Compound & Space group & Case & Method & Remark & Result & experiment \\
\hline
thenardite (Na2SO4) & Fddd, No. 70 & +2% uniaxial strain along [100] & LDA & - & total energy per atom referenced to zero strain 1.051 meV atom⁻¹; axial stress under uniaxial loading (tensile positive) 1.538 GPa & - \\
cubic LiRuCd2 & Fm-3m, No. 225 & - & LDA & - & V/N 15.6 Å³ per atom & - \\
tetragonal HgCl & I4/mmm, No. 139 & - & rev-vdW-DF2 & - & effective mass of electrons 0.56 m_0 & - \\
trigonal CoPdNi & P3m1, No. 156 & +3% biaxial strain in the (11-20) plane, other dimensions held & PBEsol & - & average nearest-neighbor distance 2.500 Å; minimum first-shell distance around Co 2.455 Å; first-shell Co bond distance (max.) 2.696 Å & - \\
trigonal ordered Ge0.625Si0.375 & P3m1, No. 156 & +3.6% uniaxial strain along [1-100], other dimensions held & PBEsol & - & total energy per atom referenced to zero strain 12.77 meV atom⁻¹; axial stress under uniaxial loading (tensile positive) 5.110 GPa & - \\
hexagonal MoAs & P6_3/mmc, No. 194 & - & PBE & - & mass density 8.681 g cm⁻³; average nearest-neighbor distance 2.564 Å; unit-cell parameter a 3.343 Å; cell length c 6.752 Å; avg. NN distance at the As site (6 neighbors) 2.564 Å & - \\
cubic Ca2LaNbO6 & Fm-3m, No. 225 & - & SevenNet-l3i5 (machine-learned potential) & - & wavenumber of the lowest-lying optical phonon at the Brillouin zone centre (negative if imaginary) -235.8 cm^-1 & - \\
cubic MgPtAgGa & F-43m, No. 216 & - & PBEsol & - & density of states N(E) averaged over approximately EF ± 0.2 eV 0.312 states/eV per atom; mean Fermi velocity ⟨vF⟩ 10.38 10⁵ m/s & - \\
rhombohedral MgCdSn2O6 & R3, No. 146 & +3% uniaxial strain along [0001] & r2SCAN+rVV10 & - & computed smallest direct gap 2.438 eV & - \\
rhombohedral GaAlAsSb & R3m, No. 160 & +1.5% uniaxial strain along [0001] & PBEsol & - & avg. transverse strain εT -0.298 % & - \\
Sc5SbSe9 & - & nanosheet & PET-OMAD-S (machine-learned potential) & - & heat of formation -1.42 eV/atom & - \\
Y3In5N8 & Cmm2 & -2.4% biaxial strain in the (001) plane & rVV10 & - & effective mass of electrons 0.19 m_0 & - \\
hexagonal Ag3Sb & P-6m2, No. 187 & +2% biaxial strain in the (0001) plane & PET-MAD-S 1.6 (machine-learned potential) & - & V/N 20.4 Å³ per atom & unstrained Ag3Sb (Pmm2): volume = 18.93 Å³/atom (diffraction) \\
tetragonal WIrO6 & P4/mmm, No. 123 & +1.2% uniaxial strain along [001] & r2SCAN & - & density of states N(E) averaged over approximately EF ± 0.2 eV 0.397 states/eV per atom; total energy per atom referenced to zero strain 3.310 meV atom⁻¹; axial stress under uniaxial loading (tensile positive) 6.628 GPa & - \\
trigonal Hg4Zn4S7Se & P3m1, No. 156 & -4.5% uniaxial strain along [0001] & PW91 & doubtful: it includes the strain energy of another functional's geometry & total energy per atom referenced to zero strain 12.64 meV atom⁻¹ & - \\
hexagonal NaSnP & P6_3mc, No. 186 & - & HSE06@PBE & - & computed energy gap 1.16 eV & optical gap = 0.95 eV (from a Tauc plot for an indirect gap, at an unstated temperature, by diffuse reflectance) \\
rhombohedral ordered Cd0.5Mg0.5S & R3m, No. 160 & - & PBE & - & mass density 3.399 g cm⁻³; average nearest-neighbor distance 2.490 Å; unit-cell parameter a 4.112 Å; cell length c 20.10 Å; avg. NN distance at the Mg site (4 neighbors) 2.481 Å & - \\
rhombohedral Pb3LaTa3O12 & R3m, No. 160 & +2% uniaxial strain along [0001] & PBEsol & - & avg. transverse strain εT -0.494 % & - \\
orthorhombic ordered W0.5Mo0.5O3 & Amm2, No. 38 & at 6 GPa & PBEsol & doubtful & orientationally averaged effective hole mass (harmonic average) 1.565 m_0 & - \\
rhombohedral NiPSe3 & R3, No. 146 & +0.75% biaxial strain in the (0001) plane & LDA & - & net spin moment 0.00 Bohr magnetons per atom & - \\
trigonal AlB3N4 & P3m1, No. 156 & +2% biaxial strain in the (11-20) plane & HSE06 & - & computed energy gap 4.70 eV & - \\
trigonal LuInGa2O6 & P-3m1, No. 164 & -1% biaxial strain in the (0001) plane & PET-OMat-S (machine-learned potential) & - & total energy per atom referenced to zero strain 1.897 meV atom⁻¹; average in-plane stress (tensile positive) -2.566 GPa & - \\
NdZn2Si2 & I4/mmm & at 8 GPa & PBEsol & - & relative volume change -7.344 % & - \\
orthorhombic Mg3Cd2Zn3S8 & Cmm2, No. 35 & - & PET-OMat-S (machine-learned potential) & - & wavenumber of the lowest-lying optical phonon at the Brillouin zone centre (negative if imaginary) 58.27 cm^-1 & - \\